Within PBEsol, CeLaH4 in R-3m is found to have a cell length a of 3.875 Å and a c-axis length of 19.06 Å.
alpha-GeSe was studied in HSE06@PBE, where its calculated direct band gap equals 1.436 eV. In experiments on it, the smallest direct gap is 1.15 eV (single crystal, room-temperature absorption).
Within RPBE, ordered Sn₀.₅Ge₀.₅ (110) in No. 216 (4.4 Å film, hydrogen-capped) is found to have an ionisation energy of 4.85 eV.
Within PBE, a neutral Ge vacancy in GeSi3 in R3m (64-atom cell) is found to have a calculated energy separation between the highest filled and lowest empty states of 0.000 eV.